DFT results

PBE run on ordered AlSb0.5As0.5 in #115 finished: shear modulus (Hill average) = 33.63 GPa, Young's modulus (Hill average) = 84.29 GPa, highest zone-centre vibration of the computed cell = 359.7 cm⁻¹, Poisson's ratio (Hill average) = 0.253, longitudinal speed of sound in a polycrystal = 5.111 km/s, transverse speed of sound in a polycrystal = 2.938 km/s
PET-OMAD-S (machine-learned potential) run on otavite (CdCO3) in R-3c finished: shear modulus (Hill average) = 35.62 GPa, Young's modulus (Hill average) = 95.53 GPa, elastic constant C11 = 186.0 GPa, elastic constant C12 = 97.00 GPa, elastic constant C13 = 75.85 GPa, elastic constant C33 = 98.82 GPa
PET-OMAD-S (machine-learned potential) run on vanadium monoarsenide in #194 finished: shear modulus (Hill average) = 97.86 GPa, Young's modulus (Hill average) = 240.0 GPa, elastic constant C11 = 203.0 GPa, elastic constant C12 = 75.16 GPa, elastic constant C13 = 128.6 GPa, elastic constant C33 = 313.1 GPa
PET-OMAD-S (machine-learned potential) run on ordered Sn0.25Si0.25Ge0.5 in #115 finished: shear modulus (Hill average) = 28.41 GPa, Young's modulus (Hill average) = 73.57 GPa, elastic constant C11 = 103.9 GPa, elastic constant C12 = 30.36 GPa, elastic constant C13 = 45.91 GPa, elastic constant C33 = 85.98 GPa
PET-OMAD-S (machine-learned potential) run on palladium, P = 2 GPa finished: shear modulus (Hill average) = 35.32 GPa, Young's modulus (Hill average) = 100.5 GPa, elastic constant C11 = 230.6 GPa, elastic constant C12 = 206.6 GPa, elastic constant C44 = 69.86 GPa, Poisson's ratio (Hill average) = 0.422; vs lab value: Pd (Fm-3m) at ambient pressure: shear modulus 44.1 GPa (polycrystal, 293 K), C11 222.13 GPa (single crystal, 293 K, ultrasonic), C12 176 GPa (single crystal, 300 K); Pd (cubic, Fm-3m) at ambient pressure: C44 71.73 GPa (single crystal, 300 K); Pd (fcc, Fm-3m) at ambient pressure: Young's modulus 115 GPa (293 K, static), Poisson's ratio 0.39
PET-OMat-S+D3(BJ) (machine-learned potential) run on YScN2 in P-4m2, on the lattice of YGaN2 finished: shear modulus (Hill average) = 19.49 GPa, Young's modulus (Hill average) = 56.28 GPa, elastic constant C11 = 231.8 GPa, elastic constant C12 = 140.9 GPa, elastic constant C13 = 174.1 GPa, elastic constant C33 = 167.0 GPa
LDA run on ordered Na1.75Li0.25S in #215 finished: shear modulus (Hill average) = 18.88 GPa, Young's modulus (Hill average) = 47.71 GPa, highest zone-centre vibration of the computed cell = 301.0 cm⁻¹, energy of mixing from Li2S and Na2S in the Fm-3m structure = 19.82 meV/atom, Poisson's ratio (Hill average) = 0.264, longitudinal speed of sound in a polycrystal = 5.511 km/s
PET-OMAD-S (machine-learned potential) run on iridium finished: shear modulus (Hill average) = 260.1 GPa, Young's modulus (Hill average) = 637.1 GPa, elastic constant C11 = 675.3 GPa, elastic constant C12 = 240.9 GPa, elastic constant C44 = 293.4 GPa, highest zone-centre vibration of the computed cell = 186.3 cm⁻¹; vs lab value: shear modulus 220.41 GPa (298 K, average of experimental values), Young's modulus 530 GPa (fcc, 298 K, annealed), C11 580 GPa (single crystal, 300 K), C12 242 GPa (single crystal, 300 K), C44 256 GPa (single crystal, 300 K)
PBEsol run on layered lithium cobalt dioxide in #166 finished: shear modulus (Hill average) = 92.12 GPa, Young's modulus (Hill average) = 232.0 GPa, elastic constant C11 = 370.1 GPa, elastic constant C12 = 113.9 GPa, elastic constant C13 = 76.25 GPa, elastic constant C33 = 225.7 GPa; vs lab value: shear modulus 80 GPa (pulse-echo ultrasound), Young's modulus 191 GPa (nanoindentation)
PET-OMAD-S (machine-learned potential) run on gallium monophosphide, P = 2 GPa finished: shear modulus (Hill average) = 45.48 GPa, Young's modulus (Hill average) = 116.3 GPa, elastic constant C11 = 127.6 GPa, elastic constant C12 = 67.23 GPa, elastic constant C44 = 59.88 GPa, Poisson's ratio (Hill average) = 0.278; vs lab value: GaP (F-43m) at ambient pressure: shear modulus 56.5 GPa, Young's modulus 140 GPa, C11 141.2 GPa (single crystal, 300 K), C44 71.43 GPa, Poisson's ratio 0.31 (single crystal); GaP (zinc blende, F-43m) at ambient pressure: C12 62.03 GPa (300 K)
LDA run on orthorhombic calcium dichloride in #58 finished: shear modulus (Hill average) = 11.37 GPa, Young's modulus (Hill average) = 30.57 GPa, Poisson's ratio (Hill average) = 0.344, longitudinal speed of sound in a polycrystal = 4.476 km/s, transverse speed of sound in a polycrystal = 2.184 km/s
PET-OMAD-S (machine-learned potential) run on WV2Ru in Fm-3m finished: shear modulus (Hill average) = 118.5 GPa, Young's modulus (Hill average) = 306.7 GPa, elastic constant C11 = 427.5 GPa, elastic constant C12 = 157.8 GPa, elastic constant C44 = 108.8 GPa, Poisson's ratio (Hill average) = 0.294
PET-OMAD-S (machine-learned potential) run on C40 chromium disilicide finished: shear modulus (Hill average) = 142.2 GPa, Young's modulus (Hill average) = 345.3 GPa, elastic constant C11 = 402.5 GPa, elastic constant C12 = 70.05 GPa, elastic constant C13 = 121.5 GPa, elastic constant C33 = 383.9 GPa; vs lab value: shear modulus 147 GPa, Young's modulus 354.6 GPa (single crystal), C11 372.2 GPa (single crystal), C12 45.3 GPa (single crystal), C13 82.6 GPa (single crystal), C33 385.2 GPa (single crystal)
PBEsol run on anatase-type SnO2 in I41/amd finished: shear modulus (Hill average) = 50.01 GPa, Young's modulus (Hill average) = 135.2 GPa, elastic constant C11 = 291.8 GPa, elastic constant C12 = 71.62 GPa, elastic constant C13 = 113.2 GPa; vs lab value: SnO2 (P42/mnm): Young's modulus 236 GPa (298 K); SnO2 (cassiterite (rutile structure), P42/mnm): shear modulus 101.8 GPa (298 K, isotropic average)
PET-OMAD-S (machine-learned potential) run on MgGeO2 in #166 finished: shear modulus (Hill average) = 108.0 GPa, Young's modulus (Hill average) = 256.2 GPa, elastic constant C11 = 264.4 GPa, elastic constant C12 = 69.21 GPa, elastic constant C13 = 50.88 GPa, elastic constant C33 = 358.5 GPa
PET-OMAD-S (machine-learned potential) run on ordered Sr0.75Ca0.25S in #221 finished: shear modulus (Hill average) = 33.83 GPa, Young's modulus (Hill average) = 83.79 GPa, highest zone-centre vibration of the computed cell = 229.0 cm⁻¹, energy of mixing from CaS and SrS in the Fm-3m structure = 20.37 meV/atom, Poisson's ratio (Hill average) = 0.238, longitudinal speed of sound in a polycrystal = 5.310 km/s
PBEsol run on PdMgF6 in #148 finished: shear modulus (Hill average) = 29.69 GPa, Young's modulus (Hill average) = 69.62 GPa, elastic constant C11 = 63.76 GPa, elastic constant C12 = -0.10 GPa, elastic constant C13 = 33.52 GPa
EAM (force field) run on NiAg in #141 finished: shear modulus (Hill average) = 26.39 GPa, Young's modulus (Hill average) = 74.03 GPa, elastic constant C11 = 139.0 GPa, elastic constant C12 = 129.1 GPa, elastic constant C13 = 113.3 GPa, elastic constant C33 = 153.2 GPa
PBEsol run on γ-copper monobromide in #216, P = 0.5 GPa finished: shear modulus (Hill average) = 12.45 GPa, Young's modulus (Hill average) = 34.83 GPa, elastic constant C11 = 66.59 GPa, elastic constant C12 = 52.96 GPa, elastic constant C44 = 18.62 GPa; vs lab value: CuBr (F-43m) at ambient pressure: C11 43.5 GPa, C12 34.9 GPa, C44 14.7 GPa
PBEsol run on Sn3PbO8 in #71 finished: shear modulus (Hill average) = 73.58 GPa, Young's modulus (Hill average) = 193.6 GPa, highest zone-centre vibration of the computed cell = 705.4 cm⁻¹, Poisson's ratio (Hill average) = 0.315, longitudinal speed of sound in a polycrystal = 6.014 km/s, transverse speed of sound in a polycrystal = 3.123 km/s
PET-OMAD-S (machine-learned potential) run on LiPtAl2 in #225 finished: shear modulus (Hill average) = 50.06 GPa, Young's modulus (Hill average) = 132.0 GPa, elastic constant C11 = 143.5 GPa, elastic constant C12 = 109.7 GPa, elastic constant C44 = 99.41 GPa, Poisson's ratio (Hill average) = 0.318
PBEsol run on rock-salt BaSe in Fm-3m finished: shear modulus (Hill average) = 22.82 GPa, Young's modulus (Hill average) = 57.63 GPa, elastic constant C11 = 93.90 GPa, elastic constant C12 = 13.74 GPa, elastic constant C44 = 15.36 GPa
PET-MAD-S 1.6 (machine-learned potential) run on Ca3AsCl3 in #221 finished: shear modulus (Hill average) = 27.79 GPa, Young's modulus (Hill average) = 67.46 GPa, elastic constant C11 = 92.88 GPa, elastic constant C12 = 12.48 GPa, elastic constant C44 = 21.62 GPa, Poisson's ratio (Hill average) = 0.214
PET-MAD-S 1.6 (machine-learned potential) run on ordered Sn0.5Ge0.25Si0.25 in #115 finished: shear modulus (Hill average) = 24.26 GPa, Young's modulus (Hill average) = 63.30 GPa, elastic constant C11 = 91.91 GPa, elastic constant C12 = 27.73 GPa, elastic constant C13 = 42.79 GPa, elastic constant C33 = 75.28 GPa